AgCu2AsTe4 (Pmn2_1, no. 31) was studied in DFT-r2SCAN, where its volume equals 28 Å³ per atom. Within OFR2, Hf2CrN3 (Immm, no. 71) (remark: doubtful: it includes the strain energy of another functional's geometry) is found to have a formation energy of -1.6 eV per atom. Within DFT-r2SCAN, Sr2AlAu (Amm2) is found to have a volume of 32 Å³ per atom. HfSeH2 (R-3m, no. 166) (biaxially strained by -3% in the (0001) plane) was studied in r2SCAN+D3(BJ) (remark: without LO-TO splitting), where its highest zone-center phonon frequency equals 1510 cm⁻¹. ordered In0.5Ga0.5As0.25P0.75 (R3m, no. 160) was studied in DFT-r2SCAN, where its calculated band gap equals 0.3 eV. hexagonal diamond Si (P63/mmc) (-1% biaxial strain in the (11-20) plane) was studied in DFT-HSE06, where its lowest optical phonon at the zone centre (negative if imaginary) equals 101.5 cm⁻¹. ordered CuAl0.5Ga0.5Cl4 (C2, no. 5) was studied in PET-OMat-S (machine-learned potential), where its bulk modulus equals 6 GPa. Within DFT (LDA), MgAgCu2 (P4/mmm, no. 123) is found to have a formation energy of 0.0 eV per atom. LaCuGa2Al4 (P4/mmm, no. 123) (same cell size and shape as LaAuGa2Al4) was studied in r2SCAN+SOC, where its calculated band gap equals 0.0 eV. Measurements on KH (Fm-3m) find a volume of 23.15 Å³/atom (diffraction). Within SevenNet-l3i5+D3(BJ) (machine-learned potential), B2 KH is found to have a volume of 20 Å³ per atom. Within DFT (LDA), YGe2 (I4/mmm) (remark: without LO-TO splitting) is found to have a highest zone-center phonon frequency of 284 cm⁻¹. In3AlN3Sb (Cm, no. 8) was studied in PET-OMat-S (machine-learned potential), where its bulk modulus equals 91 GPa. Experimentally, HgSe (F-43m) has a bulk modulus of 53.8 GPa. Within DFT-PBEsol, cinnabar-type HgSe is found to have a bulk modulus of 31 GPa. Within DFT-PBEsol, Co5Ni (P4/mmm) is found to have a volume of 10 Å³ per atom. Within DFT-PBEsol, Li2SrPbSb2 (P-3m1, no. 164) is found to have a bulk modulus of 38 GPa. Within DFT-HSE06, KRbGeAs2 (Ima2, no. 46) is found to have a highest zone-centre vibration of the computed cell of 277.6 cm⁻¹ and an energy of mixing from Rb2GeAs2 and K2GeAs2 in the Ibam structure of 2.902 meV/atom. Within DFT-PBEsol, Nb5Fe (Cmmm, no. 65) (same cell size and shape as V5Fe) is found to have a lowest optical phonon at the zone centre (negative if imaginary) of 219.7 cm⁻¹. Within DD-r2SCANH, CsBe4P3 (P4/mmm, no. 123) (-1% [100] uniaxial strain) is found to have a calculated band gap of 1.7 eV. Within DD-r2SCANH, MgZnSc4O8 (R3m) (on the lattice of MgZnGa4O8) is found to have a calculated smallest direct gap of 6.838 eV. ordered In0.2Al0.8As0.6P0.4 (Imm2, no. 44) was studied in TASK, where its mean electron effective mass equals 0.39 electron masses. Within DFT-r2SCAN, K2CaIBr3 (Cm, no. 8) is found to have a density of 3.271 g/cm³, a mean distance to the nearest neighbour of 3.056 Å, a lattice constant a of 13.84 Å, a lattice constant b of 4.346 Å, a lattice constant c of 9.359 Å and a β of the conventional cell of 119.0 °. Ir4NbV3 (I4/mmm) was studied in SevenNet-0 (machine-learned potential), where its lowest optical phonon at the zone centre (negative if imaginary) equals -104.0 cm⁻¹. Within DFT-r2SCAN, Cs2PdH4 (P4_2/mnm, no. 136) is found to have a static dielectric constant of 6. Si7C (Amm2) (-2% biaxial strain in the (010) plane) was studied in Tersoff (force field), where its volume equals 17 Å³ per atom.